DFT results

At the DFT (PBE) level, HfGaN2F (P-6m2, No. 187) shows a volume per atom of 12 Å3/atom.
At the r2SCAN meta-GGA level, Ti6GaPb intermetallic (P-6m2, No. 187) shows a volume per atom of 17 Å3/atom.
At the DFT (PBEsol) level, the hafnium titanium niobium silicide HfTiNb2Si8 (Imm2, No. 44) shows a volume per atom of 15 Å3/atom.
According to DFT (PBE), Ru3Rh (P-6m2) (-0.5% biaxial strain in the (0001) plane) has a volume per atom of 14 Å3/atom.
At the SevenNet-0 (machine-learned potential) level, Hf5TaN6 (Amm2) (-1.6% biaxial strain in the (001) plane) shows a volume per atom of 11 Å3/atom.
According to DFT (PBEsol), the ruthenium vanadium oxide RuV3O8 (Pmmm, No. 47) has a volume per atom of 10 Å3/atom.
According to DFT (PBE), MnGeN2 (P3m1, No. 156) (-1% biaxial strain in the (0001) plane) (remark: not the ground state) has a volume per atom of 11 Å3/atom.
At the PET-MAD-S 1.6+D3(BJ) (machine-learned potential) level, the lead bismuth telluride PbBi6Te10 (R-3m, No. 166) (-2.25% biaxial strain in the (0001) plane) shows a volume per atom of 34 Å3/atom. Experimentally, unstrained PbBi6Te10 (R-3m) has a volume of 33.75 Å³/atom (diffraction).